DFT-r2SCAN predicts that ScTaRu2 (Fm-3m) has a bulk elastic modulus of 220 GPa.
r²SCAN with spin-orbit coupling gives Cu₁₆Cd₇PdSi₈Te₈S₂₄ (Cm, monoclinic) an overall single-axis fraction of the CBM spin texture (r2SCAN) of 75 % and a valley splitting Δv of the valence band edge at the r²SCAN level of 0.000 meV.
G0W0 with spin-orbit coupling predicts that Rb₂AgVSe₄ (Fddd, orthorhombic) has a calculated band gap of 2.29 eV.
r²SCAN+rVV10 predicts that the (114) face of MgPt₃ (I4/mmm, tetragonal) has a surface formation energy of 1.89 J m⁻².
DFT-r2SCAN gives the Vac_Ba⁰ defect in BaPtSb (P6₃/mmc, hexagonal) (Ba-rich) an energy of formation of 4.33 eV.
DFT-r2SCAN predicts that the Vac_N⁰ defect in CrZr₃₁O₁₅N₃₃ (P1, triclinic) (N-rich) has an energy of formation of 0.64 eV.
DFT-r2SCAN predicts that Mg₃TaN₄ (I4/mmm, tetragonal) has a volumetric mass density of 6.24 g cm⁻³, an energy above the convex hull of competing phases of 161 meV/atom, a cohesive energy per atom of 5.05 eV/atom and an electronic DOS g(EF) of 0.44 per eV per atom.
DFT-HSE06 gives AlSb₃ (P6₃mc, hexagonal) a calculated band gap of 1.21 eV.
r²SCAN+U predicts that molybdic oxide (MoO₃) (P2₁2₁2₁, orthorhombic) has a bulk elastic modulus of 74 GPa.
DFT-r2SCAN predicts that the (111) face of Na₃LuF₆ (Ia3̄, cubic) has a valence band maximum below the vacuum level of 7.53 eV.
DFT-r2SCAN predicts that CsKLi₂Mn₄As₄ (P4mm, tetragonal) has a volume of 22.9 A^3/atom.
DFT-r2SCAN gives La₁₆Au₂₄Al₇I (Cm, monoclinic) a volumetric mass density of 10.30 g cm⁻³, an energy above the convex hull of competing phases of 27 meV/atom, a cohesive energy per atom of 4.44 eV/atom and an electronic DOS g(EF) of 0.58 per eV per atom.
DFT-r2SCAN predicts that V₆Ag₃C₄ (P3̄1m, trigonal) has a volume of 11.9 A^3/atom.
r²SCAN+rVV10 predicts that the (011) face of Ga₂Al₂GeSb₂Te (P2₁2₁2, orthorhombic) has a surface formation energy of 0.74 J m⁻².
HSE06 (on a learned potential's structures, which DFT didn't relax again where its forces were small, with any size correction from that potential's own relaxations, and in HSE06's lattice) predicts that rubidium lead trifluoride (RbPbF₃) (Pnma, orthorhombic) (ion: F, by: vacancy, directions: 3) (remark: here with no correction for the supercell's size) has an activation energy for fluorine migration in all three dimensions by the vacancy mechanism, calculated with HSE06 of 0.18 eV.
DD-RSH-CAM with spin-orbit coupling predicts that magnesium telluride (MgTe) (P3̄m1, trigonal) has a calculated energy by which the lowest direct gap exceeds the band gap with the DD-RSH-CAM functional of 0.00 eV.
DFT-r2SCAN gives Nd₃SmPa₄O₁₆ (P4̄m2, tetragonal) a volumetric mass density of 8.99 g cm⁻³ and an energy above the convex hull of competing phases of 21 meV/atom.
r²SCAN+D4 gives the (001) face of Nb₂S (Cmcm, orthorhombic) an electron work function of 5.25 eV.
r²SCAN+rVV10 predicts that indium(II) telluride (InTe) (C2/m, monoclinic) has a volume of 35.5 A^3/atom. Experiment gives InTe (Fm-3m) a volume of 29.22 Å³/atom (diffraction).
r²SCAN+rVV10 gives Sr₃TiN₃H (Cmcm, orthorhombic) a shear modulus of 29 GPa and a Young's modulus of elasticity of 73 GPa.
r²SCAN+rVV10 gives scandium monosulphide (ScS) (P6₃/mmc, hexagonal) a volumetric mass density of 3.64 g cm⁻³, a cohesive energy per atom of 5.81 eV/atom and an electronic DOS g(EF) of 0.386 per eV per atom. Experimentally, ScS (Fm-3m) has a density of 3.59 g/cm³ (pycnometry).
DFT-r2SCAN predicts that Ta₂W₂Co₂PbSn (Cmcm, orthorhombic) has an energy change from FM to the most stable non-FM ordering of -4 meV per magnetic atom.
DFT-r2SCAN gives HoAlO3 (Pnma) a bulk elastic modulus of 216 GPa.
DFT-r2SCAN gives Hf₁₆AgC₁₂S₈ (P2/m, monoclinic) a formation energy of -1.23 eV/atom.
r²SCAN+U gives gallium iron oxide (FeGaO₃) (C2/m, monoclinic) a max. atomic moment of 3.99 μB, a magnetic polarization J of 0.00 T and an energy change from FM to the most stable non-FM ordering of -28 meV per magnetic atom. As measured, FeGaO3 (Pc2_1n, Pna21) has an ordered moment of 3.9 μB (for Fe, Fe1 site). As measured, FeGaO3 (orthorhombic Pc2_1n, Pna21) has a saturation moment per atom of 0.09 μB (ceramic, 5 K, vibrating sample magnetometry).
r²SCAN+D4 gives HfCl2 (P63/mmc) a shear modulus of 24 GPa and a Young's modulus of elasticity of 59 GPa.
an optimally tuned hybrid with spin-orbit coupling predicts that Li2CuAs (F-43m) has a calculated band gap of 1.41 eV.
DFT-r2SCAN predicts that MgZn₃AlAsS₄ (P1, triclinic) has a shear modulus of 32 GPa and a Young's modulus of elasticity of 84 GPa.
PBEsol with Hubbard-I f levels predicts that CeOsSi (P4/nmm) has a calculated band gap in the Hubbard-I approximation (zero or set by a 4f level) of 0.00 eV.
DFT-r2SCAN gives the (010) face of Ir₃Si₄ (Pnma, orthorhombic) an electron work function of 5.00 eV.
a hybrid's calculation of manganese's light (HSE06 ΔSCF on r²SCAN+U's structure, scaled to measurement) gives Mg3HgB6O13 (Cmm2) a Mn²⁺ emission energy of 2.36 eV.
DFT-HSE06 gives V₃Si₂O₈ (Cmce, orthorhombic) a max. atomic moment of 2.04 μB, a magnetic polarization J of 0.00 T and an energy change from FM to the most stable non-FM ordering of -107 meV per magnetic atom.